First-principles data

Compound  Symmetry  Case  observed  Functional  Average volume per atom [A^3/atom]
tetragonal InO6PSr2  P4/mmm  -  -  MACE-MPA-0 (machine-learned potential)  12.6
orthorhombic NaSSbTe  Pmm2  at 4 GPa  -  DFT-PBE  24.6
fcc Pd  -  -  volume 14.75 Å³/atom (diffraction)  GFN1-xTB (tight binding)  15.8
tetragonal AlIn5N6  P-4m2  -  -  GFN1-xTB (tight binding)  16.4